Simulation summary

formula, symmetry, case, functional, volume [Å³/atom], experiment
GeF4, I-43m, at 4 GPa, rVV10, 13.2, GeF4 (I-43m) at ambient pressure: volume 16.50 Å³/atom (diffraction)